Simulation summary

At the PBEsol level, the cadmium sulfide CdS (P6_3/mmc) shows an average volume per atom of 20.1 A^3/atom. When CdS (F-43m) is measured, the volume is 24.81 Å³/atom (diffraction).